DFT results

rVV10 run on SrHI3O9 [P21/c] finished: E_f = -1.0 eV per atom
RPBE run on K2ReH9 [P-62m] finished: calculated band gap = 5.3 eV
RPBE run on LiSrBO3 [P21/c] finished: volume = 13 Å^3/atom; vs lab value: volume 11.64 Å³/atom (diffraction)
r2SCAN0 run on Ca5(BO3)3F [Cm] finished: calculated band gap = 7.1 eV
HSE06 hybrid DFT run on thenardite (Na2SO4) [Fddd] finished: cell length a = 5.887 Å, lattice constant b = 9.862 Å, unit cell dimension c = 12.323 Å; vs lab value: a = 5.86 Å (oF56, on the paper's own axes)
MS2 run on L12 FeNi3 [Pm-3m] finished: elastic stiffness coefficient c33 = 297 GPa, elastic stiffness coefficient c44 = 143 GPa, elastic stiffness coefficient c66 = 143 GPa; vs lab value: C44 124 GPa (298 K)
revPBE+D3 run on GaAs finished: highest zone-center phonon frequency with LO-TO splitting = 288 cm-1, long-wavelength LO phonon frequency ω_LO = 288 cm-1; vs lab value: zone-centre LO phonon 292 cm⁻¹ (298 K, low electron density limit, Raman scattering)
LAK run on PbO-type FeTe (remark: in its own antiferromagnetic order) finished: magnetic moment = 0.0 μB/atom
vdW-DF2 run on Tl2Cu2SnS4 [Ibam] (remark: it relaxed far from the starting structure) finished: volume = 27 Å^3/atom; vs lab value: volume 22.58 Å³/atom (175 K, diffraction)
BEEF-vdW run on MnSn2 [I4/mcm] finished: cell length a = 6.760 Å, unit cell dimension c = 5.551 Å; vs lab value: a = 6.66, c = 5.44 Å (CuAl2 type, X-ray diffraction)
r2SCAN+D4 run on η-TiNi3 [P63/mmc] finished: B_0 = 219 GPa
B3LYP run on xenotime YPO4 [I41/amd] finished: volume = 12 Å^3/atom; vs lab value: volume 11.90 Å³/atom (diffraction)
revPBE run on Re2P [Pnma] finished: effective isotropic shear modulus μ = 181 GPa, polycrystalline elastic modulus E = 451 GPa, isotropic Poisson ratio ν = 0.242, elastic stiffness coefficient c11 = 619 GPa, elastic stiffness coefficient c12 = 197 GPa, elastic stiffness coefficient c13 = 183 GPa
BLYP run on fcc Pb finished: B_0 = 32 GPa; vs lab value: bulk modulus 42 GPa (fcc (cF4), powder, 300 K, energy-dispersive XRD in diamond-anvil cell)
r2SCAN+D3 run on chalcostibite CuSbS2 (remark: of the electrons alone, at long wavelengths) finished: refr. index = 3.51, birefringence Δn = 0.181
LAK run on Sc2Co [I4/mcm] finished: volume = 20 Å^3/atom; vs lab value: volume 19.04 Å³/atom (diffraction)